DFT results

Compound, Symmetry, Case, Theory, Remark, Result, experiment
LaNiO2, "R-3m, #166", in the GdNiO2 lattice, PBEsol+SOC, -, highest spin moment of any atom 0.813 μ_B; highest atom-resolved orbital moment mL in absolute value 0.166 μ_B, -
Hf3BN2, "Immm, #71", -, DFT (PBEsol), -, average volume per atom 12.1 Å³/atom, -
KYS2, R-3m, -, DFT (PBEsol), -, ρ 3.186 g cm⁻³; mean nearest-neighbour (NN) spacing 2.841 Å; length of lattice vector a 3.995 Å; unit-cell parameter c 21.74 Å; average nearest-neighbor distance at the 6-coordinate Y site 2.738 Å, "a = 4.022, c = 21.884 Å (293 K, diffraction)"
RbLaAs, "Imm2, #44", -, PET-OMat-S (machine-learned potential), without LO-TO splitting, ω_max(Γ) 158 cm^-1, -